hexagonal Mo1 S2 (space group P-6m2); r2SCAN+rVV10 shifted to the HSE06 gap; refractive index n (λ → ∞) 3.39; electronic contribution to the dielectric constant 11.5; optical constant n at 589 nm 4.37; long-wavelength refractive-index anisotropy 0.807; Δn at 589 nm 1.859; absorption threshold for vertical transitions at α = 1 μm⁻¹ 2.10 eV; vs experimental value: Mo1 S2 (P63/mmc): electronic permittivity = 15.2 (single crystal, in the basal plane, oscillator fit to polarized infrared reflectance); Mo1 S2 (layered, uniaxial, P63/mmc): size of the birefringence = 1.34 (at 1550 nm, optically negative, spectroscopic ellipsometry); Mo1 S2 (molybdenite, P63/mmc): refractive index = 4.7 (at 589.3 nm)